rev-vdW-DF2 gives ZnPS₃ (C2/m) a lattice constant a of 5.966 Å, a lattice constant b of 10.33 Å and a lattice constant c of 6.721 Å. Experimentally, it has a = 5.98, b = 10.347, c = 6.806 Å (295 K, powder XRD, on the paper's own axes). r²SCAN+D3(BJ) gives a two-dimensional (2D) nanosheet of AlSe (C2/m) (N = 3 layers) an ionization energy of 5.1 eV. PBE predicts that the (101̄0) surface of PbZnSSe (P6₃mc) (10.2 Å slab) has an ionization energy of 5.3 eV. PBEsol predicts that B2 ScAl (Pm-3m) has a lattice constant a of 3.344 Å. Measurements on ScAl (Pm-3m) find a = 3.45 Å (CsCl type, 298 K). HSE06@PBE gives the (100) surface of KNaSe (Pnma) (8.1 Å film) a computed band gap of 2.5 eV. MACE-MPA-0 (machine-learned potential) gives a neutral V_Ga center in ordered In₀.₅Ga₀.₅Te (R3̄m) (28-atom supercell, elemental reference states) a formation energy of 0.3 eV. LDA predicts that a Cu_Ag center in RuNi₂AgAl₄ (P4/mmm) (1 of 4 replaced) has a density of states within about 0.4 eV of the Fermi level of 0.429 states/eV per atom. PW91 gives a neutral Liᵢ center in LiZnPS₄ (I4̄) (35-atom supercell, elemental reference states) (remark: doubtful: it includes the strain energy of another functional's geometry) a formation energy of -0.2 eV. PBEsol gives Zn₂Sn₂AsP₃ (C2) a formation energy of -0.2 eV per atom. r²SCAN+D3(BJ) gives the (001) surface of rutile-type SiO₂ (8.0 Å slab) an ionization energy of 7.1 eV. As measured, SiO2 (amorphous) has an ionisation energy of 9.4 eV. revPBE predicts that the (100) surface of NaLiAsPN₄ (I4̄) (7.4 Å slab) has a work function of 5.6 eV. MACE-MPA-0 (machine-learned potential) predicts that TiSiO₄ (C2/m) has a formation energy of -2.9 eV per atom. r²SCAN+rVV10 gives a thin (100)-oriented layer of Co₄Pd₃ (approximately 10 Å thick, {211} in cubic notation) a magnetic moment of 1.3 μB per atom. PBEsol predicts that NaYPd₁₀ (P6/mmm) has a density of states within about 0.4 eV of the Fermi level of 0.824 states/eV per atom. RPBE predicts that the (110) surface of rock-salt LiCl (Fm-3m) (3.6 Å film) (remark: doubtful: it includes the strain energy of another functional's geometry) has a surface energy of 0.2 J/m². PBE predicts that the (100) surface of MnP-type NiSi (Pnma) (5.1 Å film) has a work function of 4.9 eV. As measured, NiSi (Pnma) has a work function of 4.84 eV (approximate value).